Computed values

galena (PbS) [Fm-3m], (001) surface, 5.9 Å film; PBEsol; electron affinity (EA): 2.91 eV; vs observed: PbS (Fm-3m): electron affinity 4.6 eV (300 K)
diamond-cubic germanium [Fd-3m], (111) slab, H-terminated 6.7 Å slab; HSE06; electron affinity (EA): 3.78 eV
titania [P3221], (10-11) slab, film thickness 3.9 Å; PBEsol; electron affinity (EA): 4.80 eV; vs observed: TiO2 (rutile, P42/mnm): electron affinity 4 eV (single crystal, vacuum-reduced n-type, derived using Au work function 4.9 eV, Au Schottky barrier height)
GaAlNP [P3m1], (11-20) slab, film thickness 5.2 Å; optB86b-vdW; electron affinity (EA): 4.39 eV
antifluorite dirubidium selenide, (110) slab, film thickness 11.5 Å; r²SCAN; electron affinity (EA): 1.43 eV
marcasite-type osmium diphosphide [Pnnm], (010) slab, film thickness 8.8 Å; LAK; electron affinity (EA): 5.08 eV
fluorite CdF2 [Fm-3m], (111) surface, 12.7 Å film; revPBE+D3(BJ); electron affinity (EA): 4.97 eV; vs observed: CdF2 (fluorite, Fm-3m): electron affinity 4 eV (single crystal, photoemission yield)
MgCd2ZnO4 [P3m1], (11-20) slab, film thickness 5.1 Å; LDA; electron affinity (EA): 4.52 eV
Ga3PAsSb [Imm2], (100) slab, film thickness 8.2 Å; WC; electron affinity (EA): 4.08 eV
WSeTe [R3m], sheet, 3 layers; B3LYP (remark: doubtful); electron affinity (EA): 2.66 eV
zirconium oxide [P42/nmc], (100) slab, film thickness 5.4 Å; HSE06@PBE; electron affinity (EA): 1.48 eV; vs observed: ZrO2 (phase not stated): electron affinity 2.5 eV
silver bismuth disulfide [R-3m], (11-20) slab, film thickness 8.0 Å; PBEsol; electron affinity (EA): 3.94 eV
MgTaNbO6 [P-421m], (001) slab, film thickness 9.2 Å; WC; electron affinity (EA): 5.67 eV
ordered Mg0.25Zn0.75O [Amm2], (010) slab, film thickness 11.7 Å; PBEsol; electron affinity (EA): 5.88 eV
monoclinic hafnium dioxide [P21/c], (010) slab, film thickness 10.3 Å; HSE06@PBE; electron affinity (EA): 1.54 eV; vs observed: HfO2 (phase not stated): electron affinity 2.7 eV
ε-indium(II) selenide, two-dimensional crystal, number of layers: 3; HSE06; electron affinity (EA): 4.39 eV; vs observed: InSe (layered, R3m): electron affinity 4.45 eV (few layers)
Li2CdZnP2 [R3m], (11-20) slab, film thickness 8.4 Å; PBE0@PBE; electron affinity (EA): 2.55 eV
GeSi5 [Imm2], (100) surface, 5.8 Å film, hydrogen-capped; PBEsol; electron affinity (EA): 3.41 eV
MgZnSe2 [P3m1], (11-20) surface, 8.3 Å film; HSE06@PBE; electron affinity (EA): 3.45 eV
gallium monosulfide, two-dimensional crystal; SCAN; electron affinity (EA): 3.68 eV
Rh2O3(II)-type aluminium oxide, (100) slab, film thickness 3.5 Å; PBE; electron affinity (EA): 3.11 eV; vs observed: Al2O3 (amorphous): electron affinity 3 eV
yttrium(III) oxide, (0001)-cut slab, thickness ≈ 10 Å, Al substituted for the outermost Y; WC; electron affinity (EA): 2.28 eV
Hf2ZrS3Se3 [Cm], two-dimensional crystal, number of layers: 2; PBE+D3(BJ); electron affinity (EA): 5.14 eV
BiSbSe2Te [R3m], two-dimensional crystal, 1-layer; HSE06@PBE; electron affinity (EA): 4.42 eV
rhombohedral bismuth triselenide [R-3m], two-dimensional crystal, 1-layer; PBE+D3; electron affinity (EA): 4.99 eV
MnBi2Te4 [R-3m], two-dimensional crystal, 1-layer; PBE+D3(BJ) (remark: not the ground state); electron affinity (EA): 4.05 eV
ordered Cd0.75Zn0.25Se [P3m1], (11-20) slab, film thickness 4.2 Å; LDA; electron affinity (EA): 3.77 eV
Mo3WSe2Te6, two-dimensional crystal; r²SCAN (remark: doubtful); electron affinity (EA): 4.59 eV
3R-tungsten disulphide, two-dimensional crystal, number of layers: 2; rev-vdW-DF2 (remark: doubtful); electron affinity (EA): 3.98 eV
SnGe [F-43m], (110) surface, 11.0 Å film, hydrogen-capped; PBE; electron affinity (EA): 4.18 eV
LiBC5 [Amm2], (010) slab, film thickness 7.6 Å; PBEsol; electron affinity (EA): 4.74 eV
ordered In0.5Ga0.5S [R3m], two-dimensional crystal, 1-layer; LDA (remark: doubtful); electron affinity (EA): 4.71 eV